First-principles data

CI₂Se₄ (space group Pna2₁, No. 33) was studied in HSE06+D3, where its longest I–neighbour distance in the first coordination sphere equals 2.833 angstrom.
Within r2SCAN+D3(BJ), VMo₃Se₇Te (space group P3m1, No. 156) is found to have a ρ of 6.714 g cm⁻³, a mean distance to the closest neighbouring atom of 2.535 angstrom, a cell parameter a of 3.339 angstrom, a lattice constant c of 26.11 angstrom and a mean V-site bond distance (CN = 6) of 2.491 angstrom.
MgCu2ZnO4 (space group Pmm2) was studied in HSE06 hybrid DFT (remark: doubtful), where its net spin moment equals 0.00 μB/atom.
Within rev-vdW-DF2, Ba₅Ga₅Sn intermetallic (space group P-6m2, No. 187) ((0001) in-plane biaxial strain of +1.2%) is found to have an electronic density of states near the Fermi level (within about 0.4 eV) of 0.439 states/eV per atom.
Within r2SCAN meta-GGA, ordered Hf₀.₁₂₅Zr₀.₈₇₅ (space group Immm, No. 71) ((100) in-plane biaxial strain of +1.2%) is found to have a longest Zr–neighbour distance in the first coordination sphere of 3.381 angstrom and an ε_zz (z normal to the (100) plane) of -0.549 %.
Zr2TiS2Se4 (space group P3m1) was studied in mBEEF, where its calculated direct gap E_g,dir equals 0.472 eV.
SrSn2Sb2 (space group R-3m) was studied in HSE12s, where its calculated E_g equals 0.00 eV.
Within PET-MAD-S 1.6 (machine-learned potential), Pt₃Cu₅ intermetallic (space group Cmmm, No. 65) (remark: without LO-TO splitting) is found to have a top zone-centre optical mode of 233 cm⁻¹.
Within LAK, ordered Zr₀.₅Hf₀.₅WC₂ (space group C2/m, No. 12) (at the lattice parameters of ZrW₂TiC₄) is found to have an electronic density of states near the Fermi level (within about 0.2 eV) of 0.253 states/eV per atom.
Within DFT-LDA, LiTiCoSn intermetallic (space group F-43m, No. 216) is found to have a conduction-band effective mass of 4.98 m_0.
Within SG4, hafnium titanium nickel antimonide (Hf₂Ti₄NiSb) (space group Pm, No. 6) is found to have a calculated E_g of 0.00 eV.
Within rVV10, C₈H₇Cl₄N₂O₂ (space group P2₁/m, No. 11) (under an applied pressure of 3 GPa) is found to have a volume per atom of 10.5 Å^3/atom. In the lab, C8H7Cl4N2O2 (P21/m) at ambient pressure shows a volume of 11.99 Å³/atom (100 K, diffraction).